Crystal & Symmetry & System & measured & Functional & Remark & Result \\
\hline
mu-Ta7Fe6 & - & +0.8% isotropic strain within the (0001) plane & - & EAM (force field) & - & energy difference ΔE with respect to the unstrained lattice 1.855 meV/atom; average in-plane stress (tensile positive) 2.548 GPa \\
NiMo2 & Fm-3m, No. 225 & - & - & PET-OMat-S (machine-learned potential) & - & average volume per atom 15.8 Å^3/atom \\
CaFeO2 & P4/mmm & on the lattice of CaCuO2 & - & WC & - & DOS at the Fermi level 0.463 states/eV per atom; ⟨vF⟩ 3.473 10⁵ m/s; spin polarization around the Fermi energy -65.81 %; maximum spin magnetic moment on a single atom 2.840 μ_B \\
LaPd2Ga3 & P6/mmm, No. 191 & (10-10) in-plane biaxial strain of +2.4%, no out-of-plane cell relaxation & - & r²SCAN & - & calculated band-gap energy 0.00 eV \\
TiTaSiGe & Pmmm, No. 47 & +1.5% isotropic strain within the (001) plane & - & GGA-PBEsol & - & average volume per atom 15.7 Å^3/atom \\
W2S3Te & Pmc21 & -1.2% uniaxial strain along [100] & - & PBE+D3(BJ) & - & d_max from S to its first coordination shell 2.420 Å; average transverse strain 0.193 % \\
Sn4S5Se3 & R3m, No. 160 & - & - & GLLB-SC & - & electron effective mass 0.39 m_0 \\
CoNiGeSi & Pmn21, No. 31 & - & - & DFT-LDA & - & calculated density 7.574 g/cc; nearest-neighbor distance averaged over all atoms 2.263 Å; lattice constant a 3.198 Å; length of lattice vector b 5.209 Å; lattice constant c 5.747 Å; mean distance between the cobalt site and the 10 closest atoms 2.481 Å \\
Au7Ag & Pmmm, No. 47 & -0.75% uniaxial strain parallel to [001] & - & GGA-PBEsol & - & d_max from Ag to its first coordination shell 2.904 Å \\
Ba2SnTiO6 & Fm-3m, No. 225 & under an applied pressure of 5 GPa & - & r²SCAN & - & calculated smallest direct gap 3.604 eV \\
SiSn & P3m1, No. 156 & - & - & GGA-PBEsol & - & density of states within about 0.2 eV of the Fermi energy 0.176 states/eV per atom; Hill shear modulus 26.90 GPa; VRH-averaged elastic modulus E 69.79 GPa; elastic tensor component C11 89.53 GPa; elastic tensor component C12 42.66 GPa; elastic tensor component C13 33.34 GPa \\
bismuth cobaltite & P4mm, No. 99 & under an applied pressure of 5 GPa & BiCoO3 (tetragonal perovskite, P4mm) at ambient pressure: band gap 1.7 eV (powder, soft X-ray emission and absorption) & GGA-PBE & - & calculated band-gap energy 0.00 eV \\
Sc2InN3 & P-3m1 & - & - & GGA-PBE & doubtful: it includes the strain energy of another functional's geometry & ΔHf -1.13 eV per atom \\
FeP & F-43m & - & - & DFT-LDA & - & calculated band-gap energy 0.00 eV \\
InGaSe2 & - & nanosheet, in-plane uniaxial ε = +1.6%, ⊥ shortest lattice translation, other dimensions kept constant & - & DFT-LDA & doubtful & CBM depth below vacuum 4.92 eV \\
YCl & R-3m & - & - & PBE+D3(BJ) & - & calculated density 3.772 g/cc; nearest-neighbor distance averaged over all atoms 2.760 Å; lattice constant a 3.683 Å; lattice constant c 27.96 Å; mean distance between the yttrium site and the 3 closest atoms 2.760 Å \\
PdNi2GeSi2 & P4mm, No. 99 & under an applied pressure of 4 GPa & - & MACE-MPA-0 (machine-learned potential) & - & average volume per atom 12.7 Å^3/atom \\
Fe5Rh4Ir & P4/m, No. 83 & - & - & GGA-PBE & - & ΔHf -0.05 eV per atom \\
InFe3O6 & R3 & +1.5% biaxial strain in the (0001) plane & - & GGA-PBEsol & doubtful & energy difference ΔE with respect to the unstrained lattice 4.322 meV/atom \\
GeTi3O8 & C2/m & - & - & HSE03 & - & calculated smallest direct gap 2.684 eV \\
ilmenite-type lithium niobate & - & - & LiNbO3 (R3c): smallest direct gap 4.0 eV (single crystal, 298 K, direct transition) & PBE0@PBE & - & calculated smallest direct gap 6.583 eV \\
PbSc2TiO6 & R32, No. 155 & - & - & MACE-MPA-0 (machine-learned potential) & - & average volume per atom 13.1 Å^3/atom \\
lithium tellurite & Cmm2, No. 35 & - & Li2TeO3 (C2/m): volume 27.53 Å³/atom (diffraction) & r2SCAN+D3(BJ) & - & average volume per atom 14.2 Å^3/atom \\
TiTaC2 & C2/m, No. 12 & - & - & r²SCAN & - & density of states within about 0.2 eV of the Fermi energy 0.274 states/eV per atom \\
CuPt-ordered InGaP2 & R3m, No. 160 & +1.5% uniaxial strain parallel to [0001] & - & revPBE+D3(BJ) & - & harmonic mean of the directional hole effective masses 0.188 m_0; energy difference ΔE with respect to the unstrained lattice 2.053 meV/atom; uniaxial stress (+ tensile, − compressive) 1.920 GPa \\
Ag2AlGaSe4 & I-4, No. 82 & - & - & GGA-PBE & - & lattice constant a 6.039 Å; lattice constant c 11.19 Å; calculated density 5.115 g/cc; nearest-neighbor distance averaged over all atoms 2.492 Å \\
wurtzite aluminum arsenide & P63mc, No. 186 & in the unit cell of GaAs & unstrained AlAs (F-43m): Poisson's ratio 0.27, longitudinal speed of sound 5.7 km/s (approximate, derived from GaAs/AlAs superlattice line frequencies with elastic model, along growth axis, Raman folded acoustic phonons), Debye temperature 416 K (single crystal) & PBE+D3(BJ) & - & elastic tensor component C33 147.1 GPa; elastic tensor component C44 32.25 GPa; polycrystalline Poisson's ratio ν (Hill average) 0.258; polycrystalline longitudinal sound velocity 5.769 km s⁻¹; polycrystalline shear wave velocity 3.294 km s⁻¹; Debye characteristic temperature from elastic data 382.8 K \\
Si7C & P-43m & +1% uniaxial strain along [001] & - & GGA-PBE & - & calculated density 2.451 g/cc; nearest-neighbor distance averaged over all atoms 2.145 Å; min. Si–1NN distance 2.027 Å; d_max from Si to its first coordination shell 2.343 Å; average transverse strain -0.271 % \\
WMo3SeTe7 & P3m1 & - & - & r2SCAN+rVV10 & - & lattice constant a 3.508 Å; lattice constant c 28.14 Å; calculated density 7.992 g/cc; nearest-neighbor distance averaged over all atoms 2.691 Å; min. Te–1NN distance 2.713 Å; d_max from Te to its first coordination shell 2.725 Å \\
TiSeS & P-3m1, No. 164 & +1.6% uniaxial strain parallel to [11-20] & - & DFT-LDA & - & density of states within about 0.2 eV of the Fermi energy 0.285 states/eV per atom \\
CsB2VO6 & Pmn21, No. 31 & - & - & r²SCAN & - & magnetization M 0.00 μB/atom \\
Sb2WO6 & Aea2, No. 41 & +1.5% isotropic strain within the (010) plane & - & GGA-PBEsol & - & energy difference ΔE with respect to the unstrained lattice 1.720 meV/atom; average in-plane stress (tensile positive) 1.304 GPa \\